Calculated properties

## CCl3F3Si (space group C2/m)
DFT (LDA) results
mean atomic volume: 18.1 Å^3/atom
measured: volume = 21.24 Å³/atom (diffraction)

## SeOCl₂ (space group P2₁/m, monoclinic), at 1.5 GPa
MACE-MPA-0+D3(BJ) (machine-learned potential) results
remark: doubtful: it relaxed to a cell whose proportions differ from the given one's by over 8%
mean atomic volume: 22.9 Å^3/atom

## ZnCl2 (space group Pnnm)
DFT-PBEsol results
mean atomic volume: 20.3 Å^3/atom
measured: ZnCl2 (P21/c): volume = 25.33 Å³/atom (diffraction)

## α-cristobalite-like CO₂ (space group P4₁2₁2, tetragonal)
DFT-HSE06 results
calculated electronic band gap: 8.83 eV